Simulation summary

## InPtLi4 (P6/mmm, No. 191)
DFT-r2SCAN results
V/N: 15.4 Å³ per atom

## CoNd2BaS5 (I4/mcm, No. 140)
DFT-r2SCAN results
remark: 4f moments left out; the magnetic order is undecided
magnetic moment: 0.33 Bohr magnetons per atom

## Ca3NCl3 (Pm-3m, No. 221)
r2SCAN+rVV10 results
magnetic moment: 0.00 Bohr magnetons per atom

## layered perovskite TiLaNaO4
DFT-HSE06 results
calculated direct band gap: 4.40 eV

## hydrogen-bonded CF3OH···S(CH3)F
B3LYP-D3(BJ) results
elongation of the donor bond: 1.95 pm

## rock-salt NaF (Fm-3m, No. 225)
DFT-r2SCAN results
modulus of elasticity in shear: 36 GPa
Young's modulus (Y): 88 GPa
experiment: shear modulus 30.7 GPa, Young's modulus 77 GPa (polycrystal, 298 K)

## Au2Th (10-11) (P6/mmm, No. 191)
DFT-r2SCAN results
surface energy per unit area: 1.13 J/m^2

## TaPtSi (Pnma)
DFT-r2SCAN results
magnetic moment: 0.00 Bohr magnetons per atom

## Rh7Mg4P6 (Im-3m, No. 229)
DFT-r2SCAN results
ΔH_f: -0.84 eV per atom

## 4-coordinated vacancy neighboring a pair of dopant atoms in Y-doped HfO2 for Δμ(O) = −4.15 eV
DFT-HSE06 results
thermal ionization energy of the first trapped electron: 2.05 eV
structural relaxation energy associated with the first electron: 1.13 eV

## AlReSi (Cmcm, No. 63), H_i defect
DFT-r2SCAN results
H binding energy (one added atom): -1.77 eV
V(host + one H atom) − V(host): 3.2 Å³
change in total magnetization of the cell upon insertion of one H atom: 0.00 Bohr magnetons

## Ag3Se4Cl (R3m)
r2SCAN+rVV10 (on a learned potential's structures, which DFT didn't relax again where its forces were small, with any size correction from that potential's own relaxations) results
activation energy for silver vacancy hopping: 0.40 eV

## NiGeSb (R-3m, No. 166)
DFT-r2SCAN results
ΔH_f: -0.09 eV per atom

## 10^19.9 cm⁻³ Be-doped GaAs from growth at 1000 °C and anion share 0.65
VASP (PBEsol with hybrid band edges) results
remark: in holes, at the solubility limit
doping limit in cm⁻³ (log10): 20.35

## Sc2Ba2O5 (Ima2, No. 46)
DFT-r2SCAN results
theoretical density: 5.03 g/cc
decomposition energy ΔE_d (compound minus competing phases): 33 meV atom⁻¹
cohesive energy (E_coh): 6.32 eV per atom

## Nb3LiO4 (P-4m2, No. 115)
DFT-r2SCAN results
theoretical density: 6.84 g/cc
decomposition energy ΔE_d (compound minus competing phases): 540 meV atom⁻¹
cohesive energy (E_coh): 5.90 eV per atom
total density of states (TDOS) at E_F: 0.43 per eV per atom

## Ga2AuPd (P2_1, No. 4)
DFT-PBE results
V/N: 16.4 Å³ per atom

## Pt/Ru(0001), 250 °C, 10000 Pa
VASP (RPBE) results
minimum energy change for swapping with a second-layer atom: 0.61 eV
energy barrier for O + H: 0.96 eV
E_act for OH + H: 0.60 eV
log10(time to clean [s]): -2.57

## PbSc3O (Pm-3m, No. 221)
DFT-r2SCAN results
magnetic moment: 0.00 Bohr magnetons per atom

## ThRh (Cmcm)
r2SCAN+rVV10 results
theoretical density: 12.16 g/cc
decomposition energy ΔE_d (compound minus competing phases): -149 meV atom⁻¹
cohesive energy (E_coh): 7.10 eV per atom
total density of states (TDOS) at E_F: 0.57 per eV per atom

## ZnTe–ZnSe alloy (11% ZnSe) doped with P to 10^17.87 cm⁻³ and grown at 1000 °C at anion share 0.27
VASP (PBEsol) results
remark: in holes, at the solubility limit
doping limit in cm⁻³ (log10): 20.22

## Li3Cs4F7 (C2/c, No. 15)
DFT-r2SCAN results
ΔH_f: -2.99 eV per atom

## w-InN (10-10)
r2SCAN+rVV10 results
ionization energy: 5.28 eV

## Ta5Ga3 (P63/mcm)
DFT-r2SCAN results
V/N: 16.8 Å³ per atom

## Cl-Si(O)(O)-Si-OH surface dimer at ε = +0.5%
VASP (PBE, initial state) results
ΔE_B(Si 2p) of the right atom: 0.46 eV

## BiSrNa (P4/nmm, No. 129)
DFT-r2SCAN results
V/N: 34.0 Å³ per atom

## BaAl2Sn2 (I4/mmm)
DFT-r2SCAN results
V/N: 28.6 Å³ per atom

## Ni2MgEr2 (P4/mbm, No. 127)
DFT-r2SCAN results
ΔH_f: -0.37 eV per atom

## TiAg2O3 (C2/m, No. 12)
r2SCAN+rVV10 results
V/N: 13.1 Å³ per atom
experiment: TiAg2O3 (C2/c): volume 13.18 Å³/atom (diffraction)

## fluorite-type Al2Pt (331) (Fm-3m, No. 225)
DFT-r2SCAN results
work function Φ: 4.46 eV

## RuLa2 (I4/mcm, No. 140)
DFT-PBE results
theoretical density: 7.52 g/cc
decomposition energy ΔE_d (compound minus competing phases): 86 meV atom⁻¹
cohesive energy (E_coh): 5.24 eV per atom
total density of states (TDOS) at E_F: 1.26 per eV per atom

## TaOF3 (Cmcm, No. 63)
DFT-r2SCAN results
ΔH_f: -3.42 eV per atom